## monoclinic In3YSb2S6 (Cm, #8)
DFT-HSE06 results
lowest zone-centre optic mode frequency (negative when imaginary): 31.04 1/cm

## rhombohedral CaS2O6 (R3, #146)
SevenNet-0+D3(BJ) (machine-learned potential) results
elastic stiffness constant C44: 6.21 GPa
Poisson's ratio from the Hill-averaged bulk and shear moduli: 0.260

## rhombohedral TiBr2 (R3m, #160)
HSE06+D3 results
cell volume per atom: 22.8 A^3/atom

## AcLaTl2Se3S (Pm)
SG4 results
largest normal-mode wavenumber at the simulation cell's Brillouin-zone center: 205.2 1/cm
formation energy referenced to the P2/m phases of AcLaTl2Se4 and AcLaTl2S4: 2.609 meV/atom

## cubic Sc3AlN4 (Pm-3m, #221), 2 GPa
vdW-DF-C09 results
calculated band gap E_g: 0.32 eV

## orthorhombic MgNaN (Ama2, #40)
DFT-PBEsol results
lowest zone-centre optic mode frequency (negative when imaginary): -114.9 1/cm

## tetragonal HfPb2SiO8 (I-4m2, #119)
DFT-HSE06 results
calculated band gap E_g: 2.34 eV

## tetragonal Co2TiAl (P4/mmm, #123)
DFT-r2SCAN results
formation energy per atom: -0.53 eV/atom
expt.: Co2TiAl (Fm-3m): formation enthalpy -220 kJ/mol (powder, 298 K, high-temperature direct synthesis calorimetry)

## monoclinic In4Al2NSb5 (Pm, #6)
DFT-HSE06 results
formation energy per atom: -0.04 eV/atom

## trigonal Hf2CoCuGe2 (P3m1, #156)
MACE-MPA-0 (machine-learned potential) results
elastic stiffness constant C44: 90.58 GPa
Poisson's ratio from the Hill-averaged bulk and shear moduli: 0.274
polycrystalline longitudinal sound velocity: 4.807 km/s
polycrystalline transverse sound velocity: 2.681 km/s
elastic Debye temperature θ_D: 353.0 K

## monoclinic CuPdNi2 (P2/m, #10)
RPA@PBEsol results
remark: doubtful: it includes the strain energy of another functional's geometry
formation energy referenced to the R-3m phases of PdNi and CuNi: 8.953 meV/atom

## rhombohedral In3Te4 (R-3m, #166), (0001) biaxial strain, ε = -0.5%
r2SCAN+D3(BJ) results
lowest zone-centre optic mode frequency (negative when imaginary): 20.20 1/cm

## Zr2TeS (Pmc21)
DFT-r2SCAN results
mean S–neighbor distance (6 nearest neighbors): 2.809 Å

## trigonal TaTiN (P31m, #157)
rSCAN results
remark: doubtful: it includes the strain energy of another functional's geometry
formation energy per atom: -1.28 eV/atom

## tetragonal SrZn2GaSi (I4mm, #107)
RPA@r2SCAN results
remark: doubtful: it includes the strain energy of another functional's geometry
formation energy per atom: -0.35 eV/atom

## Ta2V3 (Fmmm), at 4 GPa
DFT-r2SCAN results
mean density of states in a window of roughly ±0.2 eV centred on E_F: 1.278 states/eV per atom

## orthorhombic Li2BeS2 (Ibam, #72)
PET-OMAD-S (machine-learned potential) results
cell volume per atom: 14.4 A^3/atom

## trigonal CaInO6I (P312, #149)
DFT-HSE06 results
cell volume per atom: 13.7 A^3/atom

## Hf4PtS6Se4 (P3m1)
HSE06+D3(BJ) results
remark: doubtful: it includes the strain energy of another functional's geometry
formation energy per atom: -1.48 eV/atom

## Bi2Te3 (P21/m)
DFT-HSE06 results
remark: without LO-TO splitting
highest optical phonon frequency at Γ: 143 1/cm
expt.: Bi2Te3 (R-3m): highest zone-centre phonon 134 cm⁻¹ (single crystal, 298 K, A1g Raman mode, bulk, Raman spectroscopy)

## orthorhombic Au2Si (Cmcm, #63)
DFT-HSE06 results
formation energy per atom: 0.07 eV/atom

## orthorhombic La4BiSbO4 (Cmmm, #65)
HISS results
mean density of states in a window of roughly ±0.4 eV centred on E_F: 0.136 states/eV per atom
largest normal-mode wavenumber at the simulation cell's Brillouin-zone center: 549.8 1/cm

## monoclinic TiAl6 (C2/m, #12)
BEEF-vdW results
calculated band gap E_g: 0.00 eV

## hexagonal YPd2Al (P6_3/mmc, #194)
WC results
mean density of states in a window of roughly ±0.2 eV centred on E_F: 0.566 states/eV per atom

## rhombohedral InGa4Sb2As3 (R3m, #160)
DFT-PBEsol results
bulk elastic modulus: 56 GPa

## cubic SrTiO3 (Pm-3m, #221), applied [110]–[001] shear of +3.38%
DFT-r2SCAN results
strain energy: 5.205 meV/atom
σ_shear: 4.134 GPa

## cubic Si4Ge3C (P-43m, #215)
HSE12s results
formation energy referenced to the F-43m phases of SiC and SiGe: 303.9 meV/atom

## triclinic BaCu2TiTe3Se (P1, #1)
r2SCAN+D3(BJ)-ATM results
remark: without LO-TO splitting
highest optical phonon frequency at Γ: 310 1/cm

## tetragonal AuBSe2 (I-42d, #122)
DFT-r2SCAN results
calculated band gap E_g: 0.90 eV

## BaSrSbCl (R3m)
DFT-PBEsol results
bulk elastic modulus: 23 GPa

## cubic Ti3Ge (Pm-3m, #221)
HISS results
remark: without LO-TO splitting
highest optical phonon frequency at Γ: 275 1/cm

## α-Sn (Fd-3m)
DFT-r2SCAN results
mean density of states in a window of roughly ±0.4 eV centred on E_F: 0.062 states/eV per atom